Calculated properties

Formula	Space group	Case	Functional	Volume per atom [A^3/atom]	experiment
NbRu3	Pmm2	-	OFR2	14.4	-
Ba4BiTe2I	I4/mmm	-	MS-PBEl	46.2	-
C₄Si₂TaW	P3m1, No. 156	-	BLYP	12.5	-
PdF4	Fdd2	+1.6% biaxial strain in the (001) plane	PBEsol	12.8	unstrained PdF4 (Fdd2): volume = 12.57 Å³/atom (diffraction)